Calculated properties

A15 V₃Au (Pm-3n) by MACE-MPA-0 (machine-learned potential) -> formation energy -0.04 eV atom⁻¹
zinc-blende AlAs (F-43m), at 2 GPa by DFT (r2SCAN) -> mean atomic volume 22.3 Å3/atom; vs measured: AlAs (F-43m) at ambient pressure: volume = 22.67 Å³/atom (diffraction)
trigonal MgBe₂N₂ (P-3m1), ε_[0001] = +0.5%, uniaxial by DFT-PBEsol -> strain energy 0.171 meV/atom, uniaxial stress (tension positive) 1.961 GPa
B1 sodium hydride, pressure: 6 GPa by PET-OMAD-S (machine-learned potential) -> G_Hill 23.11 GPa, Hill-averaged Young's modulus 58.22 GPa, C11 89.50 GPa, C12 15.72 GPa, C44 16.75 GPa, Poisson's ratio (Hill) 0.259
zinc-blende ZnS (F-43m) by rSCAN -> electron effective mass m* 0.20 m_e; vs measured: electron mass = 0.34 m_e (cubic)
tetragonal barium dioxide by DFT (LDA) -> G_Hill 43.99 GPa, Hill-averaged Young's modulus 113.6 GPa, C11 151.9 GPa, C12 85.75 GPa, C13 38.95 GPa
hexagonal titanium (Ti) (P6/mmm), pressure: 12 GPa by DFT-PBE (remark: without LO-TO splitting) -> highest optical phonon frequency at Γ 240 cm⁻¹
trigonal CaPb₂P₂ (P-3m1) by DFT-PBEsol -> C44 13.62 GPa, Poisson's ratio (Hill) 0.262, aggregate compressional wave velocity V_P 3.064 km/s, shear sound speed (polycrystalline) 1.740 km/s, Debye temperature from elastic constants 192.7 K
rhombohedral zinc silicon nitride (ZnSiN₂) (R-3m), ε_[1-100] = +1.5%, uniaxial by DFT-PBEsol -> bulk modulus B_0 243 GPa
hexagonal PtCu (P-6m2) by DFT-PBEsol -> mean magnitude of the group velocity on the Fermi surface 7.246 10⁵ m/s, isotropically averaged Drude plasma energy 6.931 eV, ω_p (basal plane) 7.644 eV, bare c-axis plasma frequency ω_p,c 5.219 eV, directionally averaged resistivity–mean free path product 8.025 10⁻¹⁶ Ω m², product of resistivity and electron mean free path in the ab plane 6.833 10⁻¹⁶ Ω m²
cubic LiAg₇ (Fm-3m) by AM05 -> mean atomic volume 16.6 Å3/atom
K4I3Cl (Pm-3m) by PET-OMAD-S (machine-learned potential) -> Debye temperature from elastic constants 143.1 K